At the DFT-r2SCAN level, Ti3Ag in Pm-3n, cubic shows a cell volume per atom of 16.7 Å^3/atom. In experiments on Ti3Ag (P4/mmm), the volume is 17.31 Å³/atom (diffraction).
At the PET-OMat-S (machine-learned potential) level, CdHgSeTe in Pm, monoclinic shows a cell volume per atom of 33.5 Å^3/atom.
At the DFT-PBEsol level, CsRb2P in Fm-3m shows a cell volume per atom of 35.8 Å^3/atom.
At the DFT (LDA) level, Al3InS6 in R3, rhombohedral shows a cell volume per atom of 17.8 Å^3/atom.
At the DFT-r2SCAN level, Pd7Cd in Fm-3m, cubic (+1.2% uniaxial strain along [110]) shows a cell volume per atom of 15.4 Å^3/atom.
According to DFT-r2SCAN, ZrV3C4 in Pmmm, orthorhombic has a cell volume per atom of 10.0 Å^3/atom.
According to DFT-r2SCAN, MgYIr2In2 in P-3m1, trigonal has a cell volume per atom of 19.8 Å^3/atom.
According to DFT-PBEsol, Pb4Se2STe in Cmmm, orthorhombic has a cell volume per atom of 28.9 Å^3/atom.
According to DFT-HSE06, TiS in Cmcm, orthorhombic has a cell volume per atom of 14.4 Å^3/atom. In experiments on TiS (R-3m), the volume is 14.86 Å³/atom (diffraction).
According to DFT-PBEsol, orthorhombic NiGe (-3% uniaxial strain along [010]) has a cell volume per atom of 13.1 Å^3/atom. As measured, unstrained NiGe (Pnma) has a volume of 13.40 Å³/atom (diffraction).
At the DFT-HSE06 level, BaAu2SiTe3Se in P1, triclinic shows a cell volume per atom of 32.8 Å^3/atom.
At the r2SCAN+D3(BJ)-ATM level, Ti6In2N in P-3m1, trigonal shows a cell volume per atom of 16.0 Å^3/atom.
According to r2SCAN+SOC, BaAl2C2 in P-3m1, trigonal has a cell volume per atom of 15.3 Å^3/atom.
At the PET-MAD-S 1.6+D3(BJ) (machine-learned potential) level, Cs2PdC2 in P-3m1 shows a cell volume per atom of 28.7 Å^3/atom. When it is measured, the volume is 29.02 Å³/atom (diffraction).
According to DFT-r2SCAN, Rb2GeF4Br2 in I4/mmm, tetragonal has a cell volume per atom of 25.0 Å^3/atom.
At the AM05 level, 2H delafossite AgAlO2 shows a cell volume per atom of 11.0 Å^3/atom. As measured, AgAlO2 (P63/mmc) has a volume of 11.09 Å³/atom (diffraction).